DFT results

Formula, Space group, System, Functional, Remark, Result, lab value
Hf₂S₃Se, Pm, -, r²SCAN+D3(BJ)-ATM, -, volume 23.4 Å³/atom, -
PbSnTeSe, P2₁/m, -, DFT (r2SCAN), -, E_f -0.46 eV per atom, -
CaC₂N₂S₂, C2/c, -, HLE17, -, calculated electronic band gap 4.14 eV, -
NiAs-type RhBi, -, -, HISS, without LO-TO splitting, highest-frequency Γ mode without LO–TO splitting 229 1/cm, -
Ti₂Pt₂PbSi, R3m, -, evGW0@r²SCAN, -, calculated minimum direct band gap 1.624 eV, -
K₂CuIrH₆, P3̄m1, under biaxial strain of +0.5% in the (0001) plane, GW (G0W0 from r²SCAN), -, calculated minimum direct band gap 3.308 eV, -
Sc₃Se₂SF₃, R32, -, DFT (r2SCAN), -, static dielectric constant ε0 48.5, -
TaTi₂W₃, P4/mmm, -, MACE-MPA-0 (machine-learned potential), -, volume 16.4 Å³/atom, -
TaV₂SiC₄, P3m1, "(101̄0)-plane biaxial strain: +2%, cell clamped out of plane", HISS, -, mean density of states in a window of roughly ±0.2 eV centred on EF 0.385 states/eV per atom; E_strain 15.01 meV per atom; half-trace of the in-plane stress tensor (compression negative) 10.01 GPa, -
ScTi₂N₂, Immm, -, MACE-MPA-0 (machine-learned potential), -, frequency of the lowest Γ-point optical mode (negative values denote imaginary frequencies) 168.9 1/cm, -
Ca4La4IrRu, I4/mmm, -1% biaxial strain in the (001) plane, PET-OMat-S (machine-learned potential), without LO-TO splitting, highest-frequency Γ mode without LO–TO splitting 214 1/cm, -
TaWSe₃Te, P3m1, sheared by +3% between the [0001] and [11̄00] axes, DFT (LDA), -, mean density of states in a window of roughly ±0.2 eV centred on EF 0.682 states/eV per atom; E_strain 0.789 meV per atom; shear stress component 0.361 GPa, -
Nb₃WSn₂, Amm2, -, DFT (PBEsol), -, E_f -0.06 eV per atom, -
ZnGaPO, Pca2₁, -, DD-PBE0, -, calculated minimum direct band gap 1.998 eV, -
HfGeO4, I41/a, +1.2% uniaxial strain along [100], DFT (r2SCAN), -, volume 10.4 Å³/atom, unstrained HfGeO4 (I41/a): volume = 10.34 Å³/atom (diffraction)
TiF, R-3m, at 6 GPa, r²SCAN+D3(BJ)-ATM, -, mean density of states in a window of roughly ±0.2 eV centred on EF 0.305 states/eV per atom; average Fermi velocity 1.686 10⁵ m/s, -
AuPd₂, Immm, at the lattice parameters of AuAg₂, DFT (PBEsol), -, mean density of states in a window of roughly ±0.2 eV centred on EF 1.646 states/eV per atom; average Fermi velocity 2.456 10⁵ m/s, -
SrAuIn2Ge, I4mm, -, HSE03, -, frequency of the lowest Γ-point optical mode (negative values denote imaginary frequencies) 55.97 1/cm, -
SnGeBi₂Te₅, R3m, +0.8% strain applied along the [11̄00] axis, r²SCAN+rVV10, -, E_strain 0.336 meV per atom; uniaxial stress σ (positive in tension) 0.410 GPa, -
GeSn₅C₂, Pmm2, -, PET-MAD-S 1.6 (machine-learned potential), without LO-TO splitting, highest-frequency Γ mode without LO–TO splitting 646 1/cm, -
MgZn₂PBr₃, Pm, -, DFT (PBEsol), -, "frequency of the lowest Γ-point optical mode (negative values denote imaginary frequencies) 39.96 1/cm; orientationally averaged electronic relative permittivity εr,∞ 4.728; n∞ (orientational average) 2.174", -
FeCuN, P4/nmm, under 12 GPa pressure, LAK, -, mean density of states in a window of roughly ±0.2 eV centred on EF 0.364 states/eV per atom; spin polarization near the Fermi level 9.46 %; highest spin magnetic moment among all atomic sites 3.373 Bohr magnetons, -
MnCr2Se4, P-1, -, hybrid DFT (HSE06), doubtful, highest spin magnetic moment among all atomic sites 4.543 Bohr magnetons, -
Be₂Zn₃S₃Se₂, R3m, -, PET-OMat-S (machine-learned potential), -, volume 19.1 Å³/atom, -
CsLiGeF₆, P312, under biaxial strain of +3% in the (0001) plane, BEEF-vdW, -, calculated electronic band gap 5.66 eV, -
CdZn3Te4, Amm2, -, DFT (r2SCAN), -, highest Gamma-point phonon wavenumber of the calculated cell 175.4 1/cm, -
TiZrSSe₃, P1, -, DFT (LDA), -, mean density of states in a window of roughly ±0.4 eV centred on EF 0.260 states/eV per atom, -
CoSnCl₄F₂, P1̄, -, hybrid DFT (HSE06), doubtful: it includes the strain energy of another functional's geometry, E_f -1.49 eV per atom, -
NbV₂B₆, P6/mmm, -, MS2, doubtful: it includes the strain energy of another functional's geometry, E_f -0.68 eV per atom, -
Hg4S2SeTe, Cm, -, Stillinger-Weber (force field), -, frequency of the lowest Γ-point optical mode (negative values denote imaginary frequencies) 44.37 1/cm, -
Lu5ScWO12, P1, -, DFT (PBEsol), doubtful, average electron effective mass 2.65 m₀, -
VWRhNi, Pmmm, at the lattice parameters of VWRhPt, DFT (PBEsol), -, calculated electronic band gap 0.00 eV, -